Computed values

| Crystal | Symmetry | Case | experiment | Method | Remark | Volume [Å³/atom] |
|---|---|---|---|---|---|---|
| thortveitite (scandium pyrosilicate) | - | - | volume 11.47 Å³/atom (diffraction) | SevenNet-l3i5 (machine-learned potential) | - | 11.8 |
| lead(II) selenide (PbSe) | R-3m, rhombohedral | - | PbSe (Fm-3m): volume 28.45 Å³/atom (120 K, diffraction) | LDA | doubtful: it relaxed to a cell whose proportions differ from the given one's by over 8% | 29.0 |
| Mg6S2Te3Se | Cm, monoclinic | - | - | PBEsol | - | 28.2 |
| PtAu2Hg | Cmm2, orthorhombic | - | - | BEEF-vdW | - | 18.9 |
| IrPtO4 | Cmmm, orthorhombic | - | - | MACE-MPA-0 (machine-learned potential) | - | 11.2 |
| RbBaAs | F-43m, cubic | - | - | LDA | - | 38.8 |
| 1T-platinum ditelluride | - | [11-20] axis strained uniaxially by -0.5% | unstrained PtTe2 (P-3m1): volume 24.43 Å³/atom (diffraction) | LDA | - | 24.1 |
| BaSrAuGa | R3m, rhombohedral | - | - | vdW-DF3-opt1 | - | 35.7 |
| Ga3BN3P | P3m1, trigonal | - | - | optB88-vdW | - | 11.8 |
| tetragonal bismuthyl bromide | - | - | volume 20.64 Å³/atom (diffraction) | rVV10 | - | 21.7 |
| Pb3GeSSe3 | Cm, monoclinic | - | - | r2SCAN | - | 27.6 |
| scandium sesquitelluride (Sc2Te3) | C2/c, monoclinic | pressure: 4 GPa | Sc2Te3 (Fddd) at ambient pressure: volume 29.41 Å³/atom (298 K, diffraction) | PET-OMAD-S (machine-learned potential) | - | 26.3 |